LaHI2, free-standing 2D crystal | HSEsol | EA 2.91 eV
LuSi2NbO8 [I-4], Sb substituting for Si (site 2 of 2), 1 in 8 | TASK | total spin moment ms of the cell 1.001 μB | max. atomic spin moment ms 0.227 μB
VPd6CuAu [Cm] | PBEsol | density ρ 12.28 g/cm^3 | average nearest-neighbor distance ⟨dNN⟩ 2.616 Å | a 8.552 Å | lattice parameter b 3.879 Å | unit-cell edge length c 8.112 Å | cell angle beta (conventional cell) 107.3 °
(11-20) Co2NiCu surface [#160], 6.2 Å thin film | SevenNet-0 (machine-learned potential) | specific surface energy 2.04 J m⁻²
(110) Y3ScAg2 surface [#123], 10.1 Å thin film | r2SCAN+SOC (remark: doubtful: it includes the strain energy of another functional's geometry) | specific surface energy 1.03 J m⁻²
Sc4SiSe3 [#139] | LDA (remark: doubtful: it includes the strain energy of another functional's geometry) | ΔHf -1.56 eV/atom
Pd3Au2Mg [#65] | PBEsol | ΔHf -0.35 eV/atom
Sr2RuH6 [#225] | HSE06 | a 7.582 Å | density ρ 4.304 g/cm^3 | average nearest-neighbor distance ⟨dNN⟩ 1.932 Å | average nearest-neighbor distance around Sr (CN = 12) 2.686 Å; vs observed: a = 7.6 Å (diffraction), density 4.25 g/cm³ (fluorite-type metal lattice)
GdSbO4 [P2/c] | r²SCAN | θD from elastic constants 446.7 K
MgPtAgGa [#216], In(Mg), 1 out of 8 | TM | mean density of states in a window of roughly ±0.4 eV centred on EF 0.324 states/eV per atom
TaAu, (101) slab, ~8 Å thick ({221} of the parent cubic lattice), outermost Au replaced by Hg | WC | mean density of states in a window of roughly ±0.2 eV centred on EF 0.719 states/eV per atom
(311) RhCo3 surface [#221], 5.4 Å thin film | PBEsol | work function 4.61 eV
(100) Mg4AgCu surface [#97], 9.7 Å thin film | PET-OMat-S (machine-learned potential) | specific surface energy 0.90 J m⁻²
ScHfRhZn [#216], neutral Hf(Zn), 32-atom simulation cell | HSE03 | mean density of states in a window of roughly ±0.4 eV centred on EF 0.603 states/eV per atom
KNa2BO3 [#59], Ag(Na), 1 out of 8 | r²SCAN | a 5.573 Å | lattice parameter b 6.053 Å | unit-cell edge length c 5.553 Å | average distance from the dopant site to its 5 nearest neighbors 2.446 Å | change in average atomic volume 1.087 %
(010) MgCd2Hg2Te5 surface [#44], 9.2 Å thin film | HSE06 | theoretical direct band gap 1.815 eV
TiCoSi [P-62m], In substituting for Ti, 1 in 9 | rev-vdW-DF2 (remark: doubtful: the average over energy may be far from the value at the Fermi level itself, and can even change the other way) | mean density of states in a window of roughly ±0.4 eV centred on EF 0.743 states/eV per atom
CdHg4Se3Te2 [#8], neutral Va(Te) (next to 2 Cd and 2 Hg), 30-atom simulation cell | HSE06 | theoretical max. energy gap near EF 0.856 eV | theoretical HOMO-LUMO gap 0.856 eV
(100) InAl2AsSb2 surface [#44], 10.8 Å thin film | SG4 (remark: doubtful: it includes the strain energy of another functional's geometry) | specific surface energy 0.58 J m⁻²
Sc3Ga [#221] | PBEsol | Voigt-Reuss-Hill Poisson ratio ν_VRH 0.253
Ga6AlCN6 [#5], short dopant–dopant distance | HSE06 | theoretical max. energy gap near EF 1.565 eV | theoretical HOMO-LUMO gap 0.000 eV
Fr2AgSbCl6 [#225], neutral H(i), relative to the pure elements, supercell of 30 atoms | PBEsol | formation energy E_f 2.39 eV
V2O3 [#12] | HISS | mean density of states in a window of roughly ±0.2 eV centred on EF 0.167 states/eV per atom
Ag4SnBi [#216], neutral Va(Sn), 24-atom simulation cell | PBEsol | mean density of states in a window of roughly ±0.4 eV centred on EF 0.347 states/eV per atom